DFT results

Zn4SSe2Te (space group Pmm2) (+2.4% shear strain between [100] and [010]) was studied in DFT-LDA, where its calculated Eg (direct) equals 1.042 eV. Within SG4, CsIF (space group I4/mmm) is found to have a calculated Eg (direct) of 2.127 eV. Experiment gives SiP (Cmc21) a band gap of 1.71 eV. SiP (space group R-3m) was studied in HSE06+D3(BJ), where its calculated Eg (direct) equals 2.621 eV. Within HSE06+D3, montroydite (HgO) (space group Pnma) (sheared by +1.12% between the [100] and [001] axes) (remark: doubtful: two programs disagree under rVV10) is found to have a calculated Eg (direct) of 3.030 eV. When unstrained CrSi2 (P6222) is measured, the smallest direct gap is 0.67 eV (optical absorption). Within r²SCAN, hexagonal CrSi2 (under biaxial strain of -1% in the (0001) plane) is found to have a calculated Eg (direct) of 0.847 eV. Hf2SnSe6 (space group P-3m1) (+1% biaxial strain in the (0001) plane) was studied in rSCAN, where its calculated Eg (direct) equals 1.457 eV. trigonal Cs2KCl3 (space group P-3m1) was studied in GW (G₀W₀@HSE06), where its calculated Eg (direct) equals 7.919 eV. As measured, Ba2BiTaO6 (R-3) has a band gap of 3.2 eV (film, 40 nm, optical absorption). Within MN12-L, rhombohedral Ba2BiTaO6 (space group R-3) (under biaxial strain of -1% in the (10-10) plane) (remark: doubtful: the cells may differ in a second way, such as a distortion that only some of them made, so their differences needn't come from the stated change) is found to have a calculated Eg (direct) of 2.949 eV. tetragonal Ag2CuPS4 (space group I-4) was studied in HSE12, where its calculated Eg (direct) equals 3.034 eV and its mh* (harmonic average over directions) equals 0.816 m0. Experimentally, MgSiN2 (Pna21) has a smallest direct gap of 6.35 eV (film, optical transmittance). chalcopyrite MgSiN2 (under biaxial strain of +3% in the (001) plane) was studied in DFT-LDA, where its calculated Eg (direct) equals 3.567 eV. monoclinic CsH2N (space group Cm) (under biaxial strain of +2% in the (100) plane) was studied in HSE, where its calculated Eg (direct) equals 3.132 eV, its elastic strain energy equals 0.485 meV/atom and its half-trace of the in-plane stress tensor (compression negative) equals 0.300 GPa. Within r²SCAN, rhombohedral Li2NbSbO6 (space group R-3) is found to have a calculated Eg (direct) of 3.922 eV. Within HISS, orthorhombic Cu2SiSeTe2 (space group Cmc21) is found to have a calculated Eg (direct) of 1.499 eV. Within B3LYP, CsAgMgTe2 (space group I-4m2) (-1.5% uniaxial strain along [100]) is found to have a calculated Eg (direct) of 2.871 eV. Within HSE, hexagonal LiAuC2 (space group P-6m2) is found to have a calculated Eg (direct) of 2.631 eV. Experimentally, BaCd2As2 (CaAl2Si2-type trigonal, P-3m1) at ambient pressure has a band gap of 0.4 eV (ceramic, four-probe electrical resistivity versus temperature). CaAl2Si2-type BaCd2As2 (space group P-3m1) (at a pressure of 0.5 GPa) was studied in r2SCANh, where its calculated Eg (direct) equals 1.177 eV. orthorhombic Cd2Hg3S3Se2 (space group Imm2) (under biaxial strain of +2.4% in the (001) plane) was studied in HSE12s, where its calculated Eg (direct) equals 0.767 eV, its elastic strain energy equals 4.564 meV/atom and its half-trace of the in-plane stress tensor (compression negative) equals 1.117 GPa. trigonal AsSeCl (space group P3m1) (at a pressure of 3 GPa) was studied in DSH, where its calculated Eg (direct) equals 1.614 eV. monoclinic SOI2 (space group P21/m) (same cell size and shape as SOBr2) was studied in HSE06+D3(BJ), where its calculated Eg (direct) equals 1.813 eV. Within DD-RSH-CAM, tetragonal ordered Mg0.5Zn0.5Te (space group P-4m2) ((100) biaxial strain, ε∥ = +1.5%, ε⊥ = 0) is found to have a calculated Eg (direct) of 2.579 eV. triclinic In2AlGaSe4 (space group P1) (under biaxial strain of +1.6% in the (001) plane) was studied in GGA-PBEsol, where its calculated Eg (direct) equals 0.761 eV. Sc2AlGaN4 (space group R3m) was studied in HSE, where its calculated Eg (direct) equals 2.619 eV. Within HSE, rhombohedral CuFe2IO6 (space group R3) is found to have a calculated Eg (direct) of 2.340 eV and a maximum local spin moment of 4.048 μ_B. Within M06-SX, orthorhombic CsAg2I3 (space group Immm) is found to have a calculated Eg (direct) of 3.277 eV and a mh* (harmonic average over directions) of 0.582 m0.